DFT results

Li₂AgSn₂ [I4₁/amd, #141], (001) facet, 14.9 Å film / PBE+D3 / electronic DOS in a window of about ±0.2 eV centered on the Fermi energy: 0.444 states/eV per atom
YScB₂O₆ [R3̄, #148], neutral V_B defect, 40-atom cell / DFT (PBE) / net spin magnetization integrated over the cell: 3 μB / largest local spin magnetic moment μ_spin: 0.361 μB
Nb2CN [Imm2], (100) surface, 8.9 Å film / DFT (r2SCAN) / workfunction: 4.02 eV
zinc-blende CdTe [F-43m], (110) surface, 18.4 Å film / DFT (PBEsol) / surface energy σ: 0.28 J/m2
aluminum antimonide [Cmcm, #63] / DFT (PBEsol) / volume: 22.9 A^3/atom [expt.: AlSb (F-43m): volume = 28.86 Å³/atom (diffraction)]
Sn3STe2 [P-3m1], (10-10) surface, 3.7 Å film / DFT (r2SCAN) (remark: doubtful: it includes the strain energy of another functional's geometry) / surface energy σ: 0.46 J/m2
InGaBN3 [P63/m] / HSE06@PBE / calculated VBM–CBM gap: 2.55 eV
FeCoO4 [P2/m], sheet, 2 layers / PBE+D3(BJ) / mean nearest-neighbor separation: 1.876 angstrom / z_max − z_min of the atomic positions: 6.523 angstrom / average interlayer spacing: 4.584 angstrom